According to HSE06, ordered Si0.5Ge0.5 (Cm, monoclinic) (pressurized to 3 GPa) has a volume per atom of 20.7 Å³ per atom.

At the r²SCAN level, GaAu2Sb (gallium gold antimonide) (R-3m, rhombohedral) shows a volume per atom of 20.8 Å³ per atom.

At the r²SCAN level, MoTi3C4 (molybdenum titanium carbide) (I4/mmm, tetragonal) shows a volume per atom of 10.1 Å³ per atom.

At the HSE06 level, Br2 Cl1 Na3 (P-3m1, trigonal) shows a volume per atom of 25.4 Å³ per atom.

According to mBEEF, KCoTe2 (R3m) has a volume per atom of 26.4 Å³ per atom.

According to PBEsol, intermetallic TaRuIrAl (Pmmm, orthorhombic) has a volume per atom of 14.6 Å³ per atom.

According to r²SCAN, ordered Sn0.125Ge0.25Si0.625 (Pmm2, orthorhombic) has a volume per atom of 22.4 Å³ per atom.

At the PET-OMat-S (machine-learned potential) level, Al2 B1 N2 P1 (Imm2, orthorhombic) shows a volume per atom of 11.3 Å³ per atom.

At the GFN1-xTB (tight binding) level, Ga2O3 (gallium oxide) (P6_3/mmc, hexagonal) shows a volume per atom of 10.9 Å³ per atom. Experimentally, Ga2O3 (C2/m) has a volume of 10.44 Å³/atom (273 K, diffraction).

According to HSE06, intermetallic Ti2Sn (P6_3/mmc, hexagonal) ((0001) biaxial strain, ε = -1.5%) has a volume per atom of 17.5 Å³ per atom. When unstrained Ti2Sn (P63/mmc) is measured, the volume is 17.81 Å³/atom (diffraction).

According to PBEsol, KLiMgTe2 (Cm) has a volume per atom of 30.8 Å³ per atom.

At the r2SCAN+rVV10 level, Mg3 Mn3 Se4 Te2 (P3m1, trigonal) (remark: not the ground state) shows a volume per atom of 27.8 Å³ per atom.

At the EAM (force field) level, D022 TaNi3 ((100) biaxial strain, ε = +2.4%) shows a volume per atom of 12.1 Å³ per atom. Experimentally, unstrained TaNi3 (I4/mmm) has a volume of 12.26 Å³/atom (diffraction).

At the HSE06 level, intermetallic HfZn (Pm-3m, cubic) shows a volume per atom of 18.0 Å³ per atom.

According to PBEsol, Ag2MgSiTe4 (I-42m) has a volume per atom of 30.4 Å³ per atom.

At the r²SCAN level, SrZnHgAl2 (Cmcm) shows a volume per atom of 21.8 Å³ per atom.

At the r²SCAN level, O2 Si1 (P2_1/c, monoclinic) ((001) biaxial strain, ε = -0.8%) shows a volume per atom of 14.3 Å³ per atom. Experiment gives unstrained O2 Si1 (P3221) a volume of 12.57 Å³/atom (diffraction).

According to PBEsol+D3(BJ), GaAl2P3 (gallium aluminum phosphide) (I-4m2, tetragonal) ((001) biaxial strain, ε = -2%) has a volume per atom of 19.7 Å³ per atom.

At the PBEsol level, Bi1 Ca1 Cd1 K2 Sb1 (I2_12_12_1, orthorhombic) shows a volume per atom of 34.4 Å³ per atom.

At the HSE06 level, ordered AlSb0.75As0.25 (R-3m, rhombohedral) shows a volume per atom of 21.9 Å³ per atom.

According to r²SCAN, As1 B5 N2 P2 (I-4m2, tetragonal) (uniaxial [001] strain of -1%) has a volume per atom of 9.6 Å³ per atom.

At the MACE-MPA-0 (machine-learned potential) level, Pb4 S2 Se1 Te1 (Cmmm, orthorhombic) shows a volume per atom of 30.2 Å³ per atom.

At the PBEsol level, Ti2LiSb3 (titanium lithium antimonide) (P-4m2, tetragonal) shows a volume per atom of 19.7 Å³ per atom.

According to BEEF-vdW, intermetallic Sc3CoIn2 (P4/mmm, tetragonal) ((110) biaxial strain, ε = +1.2%) has a volume per atom of 20.7 Å³ per atom.